DFT results

- Rb2Se3 (Cmc21): HSE06 calculated least direct gap 1.67 eV
- Br2CaClK (Cmcm): r2SCAN+rVV10 net magnetic moment 0.0 μB/atom
- AgAuS (Fddd): r2SCAN volume 21 Å³/atom
- HgLi9 (R-3m), wavelength: 555, thickness: 10: PBEsol, from the optical spectrum plasma energy of the free electrons 5.43 eV
- CoLi2N (P6/mmm): r2SCAN formation energy -0.3 eV/atom
- KSbSn3Te5 (R3m): r2SCAN+rVV10 density 5.76 g/cm³, energy above competing phases 1 meV/atom, cohesive energy 3.08 eV/atom
- LiRaF3 (P63/mmc): r2SCAN, of the electrons alone, at long wavelengths refractive index 1.593, birefringence 0.004
- CdI2-type H2O2Zn: r2SCAN+rVV10, averaged at 300 K mean hole mass 1.34 mₑ
- Ti3O (P-31m): r2SCAN density 4.87 g/cm³, energy above competing phases 5 meV/atom, states at Fermi level 0.66 per eV per atom
- AuGa (Pnma): PBEsol rise of pressure for each kelvin at fixed volume and 300 K by PBEsol 5.41 MPa/K
- Br2Pt3SSe (Imm2): r2SCAN with spin-orbit coupling spin splitting at the conduction edge in r2SCAN 46 meV, spin splitting at the valence edge in r2SCAN 0.000 meV, linear coefficient of the valence edge's spin splitting in r2SCAN 0.01 eV Å, valley splitting of the valence edge in r2SCAN 0.000 meV
- GeSbTaTi5 (Pmm2): r2SCAN density 7.44 g/cm³, cohesive energy 5.10 eV/atom, states at Fermi level 0.855 per eV per atom
- Nb7Zr (Im-3m): r2SCAN density 8.30 g/cm³, energy above competing phases 60 meV/atom, cohesive energy 6.28 eV/atom, states at Fermi level 1.50 per eV per atom
- AtBiTe (P-3m1): rev-vdW-DF2 calculated band gap 0.5 eV
- BaCoIO6 (P312): r2SCAN electronic permittivity 4.03, lowest optical vibration at Γ 93 cm⁻¹, highest vibration at Γ, with the longitudinal shift 721 cm⁻¹, mean frequency of the polar vibrations 133 cm⁻¹
- AgAuGa2Te4 (I-4): r2SCAN formation energy -0.3 eV/atom
- Ca2InPd2 (C2/c): r2SCAN, from the optical spectrum plasma energy of the free electrons 3.04 eV
- CaPPd (P6_3/mmc), wavelength: 620, thickness: 10: r2SCAN yellowness b* 9, chroma C* 10, share of sunlight that a flat surface absorbs 46 %, transmittance of daylight through a film 10 nm thick 42 %, width of the hyperbolic range of photon energy 0.66 eV, contrast of the reflectance between polarisations at 620 nm 16 points
- F6Ra2Zn (Fm-3m): r2SCAN electronic permittivity 2.53, lowest optical vibration at Γ 50 cm⁻¹, highest vibration at Γ, with the longitudinal shift 452 cm⁻¹
- Li2OsSi (F-43m): r2SCAN volume 12 Å³/atom
- BiHo3O3 (C2/m), temperature: 300: Boltzmann equation in PET-OMat, on a structure that the potential relaxed and DFT didn't mean width of the phonons, as a share of their frequency, at 300 K by the Boltzmann equation in a learned potential 8.1 %
- antifluorite ORb2: r2SCAN+rVV10 largest Brillouin figure n⁷p²/ρv 15.3 10⁻⁹ m² s/kg, change of the mean refractive index with pressure 6.05 10⁻³ per GPa, largest stress-optic coefficient 47.4 per TPa, largest acousto-optic figure of merit for longitudinal sound 10.05 10⁻¹⁵ s³/kg
- P3Pd7ScSr2 (I-4m2): r2SCAN width of the hyperbolic range of photon energy 0.18 eV, chroma C* 11, lightness L* 77, redness a* 0.00, yellowness b* 11, least plasma energy over polarisations 1.25 eV
- B2KNaO4 (R-3): r2SCAN calculated least direct gap 4.73 eV
- Ba3Ga3VSi2O14 (P321): r2SCAN calculated least direct gap 2.25 eV
- AsO6ScSr2 (Fm-3m): r2SCAN net magnetic moment 0.0 μB/atom
- F6Li3Lu (C2): r2SCAN+rVV10 density 4.44 g/cm³, energy above competing phases 108 meV/atom, cohesive energy 5.08 eV/atom
- N2Na2Si (Ibam): r2SCAN formation energy -0.8 eV/atom
- K2TeS2 (Cmc21): HSE06 calculated least direct gap 1.89 eV
- AsNb3 (I-4): r2SCAN volume 17 Å³/atom; vs observed: AsNb3 (P42/n): volume 17.22 Å³/atom (diffraction)
- Li3O6SbTi (C2): r2SCAN formation energy -2.4 eV/atom
- Cl2Ru6Sc7 (I4/mmm), wavelength: 633, thickness: 10: r2SCAN+rVV10 least plasma energy over polarisations 0.28 eV, reflectance at 633 nm 37 %, plasmonic quality −ε1/ε2 at 633 nm 0.00, lightness L* 67, redness a* -1, yellowness b* -2